PBEsol run on CuPdTe [P4/nmm] finished: atomic volume = 17.1 Å3/atom
r2SCAN run on lithium magnesium nitride (LiMgN) [Pnma] finished: atomic volume = 10.3 Å3/atom
PBEsol run on NaTi2Ta2N5 [C2/m] finished: atomic volume = 10.1 Å3/atom
r2SCAN run on Ni9SiTe2 [I4/mmm] finished: atomic volume = 12.0 Å3/atom
r2SCAN run on LiBaAlAs2 [Fddd] finished: atomic volume = 23.6 Å3/atom
r2SCAN+rVV10 run on Ca2Mg(CN2)3 [R-3c] finished: atomic volume = 13.0 Å3/atom
HSE06 run on lanthanum indate (LaInO3) [R-3] finished: atomic volume = 15.5 Å3/atom [observed: LaInO3 (Pnma): volume = 13.97 Å³/atom (295 K, diffraction)]
r2SCAN+rVV10 run on PbTiO4 [Cmmm] finished: atomic volume = 12.1 Å3/atom
r2SCAN run on Ac3BeN3 [P4/mmm] finished: atomic volume = 19.0 Å3/atom
PBE0 run on barium hexafluorogermanate (BaGeF6) [R-3m] finished: atomic volume = 14.1 Å3/atom [observed: volume = 13.63 Å³/atom (diffraction)]
r2SCAN run on Ti3NbC3N [Pm-3m] finished: atomic volume = 10.3 Å3/atom
r2SCAN+rVV10 run on InGa3As4 [P-43m] finished: atomic volume = 23.9 Å3/atom
r2SCAN run on ScAl [I-4] finished: atomic volume = 19.3 Å3/atom
r2SCAN run on Ti3BeGe4Sb2 [P4/nmm] finished: atomic volume = 16.9 Å3/atom
r2SCAN run on BaTiP2 [R-3m] finished: atomic volume = 22.8 Å3/atom
r2SCAN+rVV10 run on K2SbAsF10 [P1] finished: atomic volume = 15.6 Å3/atom